DFT results

Compound, Space group, System, Theory, Remark, Result, measured
TiPtPd2Si4 (titanium platinum palladium silicide), Pm, -, DFT-PBE, doubtful: it relaxed to a cell whose proportions differ from the given one's by over 8%, Hill shear modulus 49.42 GPa; VRH-averaged elastic modulus E 132.6 GPa, -
ordered Mg0.5Zn0.5O, Cm, -, PBE+D3(BJ), -, m_e* 0.26 m_e, -
In3Al2GaSe4Te2, -, "2D sheet, +0.75% uniaxial strain along a shortest lattice vector", PBE0@PBE, -, E_vac − E_VBM 6.42 eV, -
ZrAgZnC2 (zirconium silver zinc carbide), I-4m2, at 3 GPa, DFT-PBE, -, volume 18.6 Å^3/atom, -
willemite-II Si3N4, I-43d, +2.4% biaxial strain in the (111) plane, GFN1-xTB (tight binding), doubtful, harmonic mean of the directional hole effective masses 2.373 m_e, -
Ni6CSn2, P-62m, -, DFT (LDA), -, DOS at E_F 0.303 states/eV per atom, -
In3AlSb4, Pmm2, -1.5% biaxial strain in the (100) plane, revTPSS, -, calculated band-gap energy 0.42 eV, -
Zr2HfSiO8, I-4m2, -, hybrid DFT (HSE06), -, calculated minimum vertical band gap 5.996 eV, -
PbBr2 (lead bromide), P42/mnm, -, DFT (LDA), -, volume 35.7 Å^3/atom, PbBr2 (Pnma): volume = 30.34 Å³/atom (diffraction)
intermetallic Mo3Ru3Al5, Cm, -, DFT (LDA), -, enthalpy of formation -0.20 eV atom⁻¹, -
open-framework Si (Si24), -, -, GFN1-xTB (tight binding), -, longitudinal sound velocity v_l (polycrystalline) 7.688 km/s; transverse sound velocity v_t of the polycrystalline aggregate 4.119 km/s; Debye temperature derived from elastic moduli 476.6 K, "Si (Fd-3m): longitudinal speed of sound = 9 km/s (293 K), transverse speed of sound = 5.35 km/s (298 K, isotropic average from elastic moduli); Si (diamond, Fd-3m): Debye temperature = 625 K (mean value)"
AlBN2, P3m1, -1.2% biaxial strain in the (0001) plane, LAK, -, volume 8.1 Å^3/atom, -
ordered AlSb0.75As0.25, P-43m, -, DFT-PBE, without LO-TO splitting, ω_max(Γ) 342 cm-1, -
Mg3ZnO4, Pm-3m, +2.4% shear strain between [001] and [110], HSE06@PBE, -, calculated band-gap energy 4.00 eV, -
intermetallic Tm5Co2Bi, I4/mcm, -, DFT-PBE, -, enthalpy of formation -0.37 eV atom⁻¹, -
GaSb (gallium antimonide), -, -, PBE+D3, -, Hill shear modulus 30.27 GPa; VRH-averaged elastic modulus E 75.03 GPa; elastic stiffness constant C11 75.71 GPa; elastic stiffness constant C12 34.11 GPa; elastic stiffness constant C44 38.92 GPa; Poisson's ratio (Hill) 0.239, "shear modulus = 34 GPa (polycrystal, 298 K), Young's modulus = 88 GPa (zincblende, isotropic polycrystal average), C11 = 88.5 GPa (single crystal, 298 K, adiabatic), C12 = 40.2 GPa, C44 = 43.3 GPa (single crystal, 298 K, adiabatic), Poisson's ratio = 0.3 (sphalerite)"
GeSb2Se2Te2, Imm2, -, SevenNet-l3i5 (machine-learned potential), -, minimum optical phonon frequency ω_min at the Γ point (imaginary modes negative) -97.86 cm-1, -
CaSn2ZnO4, I4mm, -, PBE+D3, -, volume 18.3 Å^3/atom, -
SnSi2O6, C2, -, vdW-DF-cx, -, m_e* 0.66 m_e, -
intermetallic LuHgSn, F-43m, -, DFT-PBEsol, -, K_0 64 GPa, -
In3O4Br, P4/mmm, -, DFT-PBE, doubtful, N(E) within ~0.2 eV of E_F 0.037 states/eV per atom, -
VNb3N4 (vanadium niobium nitride), R-3m, at 10 GPa, DFT-PBEsol, -, a-axis lattice constant 3.019 Å; unit-cell parameter c 29.55 Å; calculated density 8.236 g/cm³; average distance from each atom to its closest neighbor 2.122 Å; min. Nb–1NN distance 2.157 Å; longest Nb bond length in the first coordination shell 2.164 Å, -
pyrochlore iridate Nd2Ir2O7, -, +4.5% biaxial strain in the (001) plane, DFT-PBE, "doubtful: the average over energy may be far from the value at the Fermi level itself, and can even change the other way", N(E) within ~0.4 eV of E_F 0.931 states/eV per atom; spin polarization P close to the Fermi level 51.47 %, -
intermetallic Mn3Fe3Sn2, P-6m2, -, DFT (r2SCAN), -, total magnetic moment per atom 2.10 μB per atom, -